| formula | space group | system | method | remark | result | measured |
|---|---|---|---|---|---|---|
| LiPd2Cu | Fm-3m | (110) surface, 10.6 Å film | GGA-PBE | - | average nearest-neighbor distance ⟨dNN⟩ 2.567 Å; vertical distance between the film's topmost and bottommost nuclei 8.975 Å; min. internuclear distance 2.516 Å | - |
| Sn3CGe2 | #156 | neutral tin vacancy (next to 1 C), 24-atom cell, μi = μi(pure element) | SCAN | doubtful: it includes the strain energy of another functional's geometry | ΔEf 1.76 eV | - |
| ordered Ga0.5Al0.5As | #5 | zinc incorporated on the gallium sublattice (site 1 of 2), doped with 11.1% zinc | GGA-PBE | - | lattice parameter a 12.83 Å; b lattice parameter 5.751 Å; lattice constant c 8.132 Å; ⟨dNN⟩ (dopant site, 4-fold coordination) 2.470 Å; ΔV_atom/V_atom -0.269 % | - |
| zinc-blende HgSe | F-43m | (110) surface, 6.7 Å film | HSE06 hybrid DFT | - | CBM depth below vacuum 4.49 eV | - |
| ordered BaZr0.5Ti0.5O3 | #225 | - | HSEsol | - | theoretical max. energy gap near EF 3.842 eV; theoretical HOMO-LUMO gap 3.842 eV | BaZr0.5Ti0.5O3 (alloy, Pm-3m): band gap 3.3 eV (diffuse reflectance) |
| HgNiRb3KO4 | #38 | - | HSE06 hybrid DFT | - | theoretical energy gap 3.77 eV | - |
| ZrCuSi2 (zirconium copper silicide) | #129 | - | GGA-PBEsol | - | lattice parameter a 3.674 Å; lattice constant c 8.968 Å | - |
| (10-10)-oriented 2H-GaSb surface | - | 15.2 Å thick | GGA-PBE | - | ionization potential (IP) 4.47 eV | GaSb (F-43m): ionisation energy 4.91 eV |
| InAs (indium arsenide) | - | neutral native indium interstitial, As-rich environment, 32 atoms per supercell | GGA-PBEsol | - | ΔEf 3.11 eV | - |
| IrCoAl2 | Fm-3m | (110) surface, 8.3 Å film | DFT-LDA | doubtful: it includes the strain energy of another functional's geometry | surface energy σ 2.55 J/m2 | - |
| GeS2 | P42/nmc | - | PBE+D3(BJ) | doubtful | low-frequency dielectric constant 9.5 | - |
| SnZnSe2 (tin zinc selenide) | #160 | sheet, 2-layer stack | revPBE+D3(BJ) | doubtful | CBM depth below vacuum 3.85 eV | - |
| Ga2Al2P3Cl3 | - | (100) film, about 10 Å thick (on the ordered crystal's own axes), with N for the outermost P | GGA-PBEsol | - | ionization potential (IP) 6.50 eV | - |
| VMoSTe3 | #156 | - | PBE+D3(BJ) | - | lattice parameter a 3.414 Å; lattice constant c 13.05 Å | - |
| HfRe2 | P63/mmc | (10-10) surface, 9.0 Å film | r2SCAN meta-GGA | doubtful: it includes the strain energy of another functional's geometry | surface energy σ 3.07 J/m2 | - |
| Ge5Si2C | P3m1 | (11-20) surface, 9.4 Å film | DFT-LDA | - | CBM depth below vacuum 4.46 eV | - |
| (100)-oriented anatase HfO2 surface | #141 | 8.0 Å thick | GLLB-SC | - | theoretical energy gap 7.32 eV | bulk HfO2 (monoclinic, P21/c): band gap 5.7 eV |
| CuZnO2 (copper zinc oxide) | #51 | (110) facet, 6.0 Å thick | GGA-PBEsol | - | surface energy σ 0.98 J/m2 | - |
| Pb2SnSe2Te | #12 | aluminum incorporated on the tin sublattice, 1 of 5 replaced | LAK | doubtful: the cells may differ in a second way, such as a distortion that only some of them made, so their differences needn't come from the stated change | theoretical max. energy gap near EF 0.902 eV | - |
| TaMoSSe3 | P3m1 | - | r2SCAN+rVV10 | doubtful | density of states within about 0.4 eV of the Fermi energy 0.339 states/eV per atom | - |
| ZrSnTe (zirconium tin telluride) | #129 | (100) facet, 6.2 Å thick | MACE-MPA-0 (machine-learned potential) | - | surface energy σ 0.85 J/m2 | - |
| MgCuP | Pnma | (100) surface, 12.9 Å film | GGA-PBE | doubtful: it includes the strain energy of another functional's geometry | surface energy σ 0.88 J/m2 | - |
| intermetallic LiAg3 | #225 | - | WC | - | density of states within about 0.4 eV of the Fermi energy 0.284 states/eV per atom | - |
| MnFeB2 (manganese iron boride) | - | (100) film, around 7 Å in thickness, indices relative to the ordered structure's axes, outermost Fe exchanged for V | r2SCAN meta-GGA | - | net spin moment 0.98 μB per atom | - |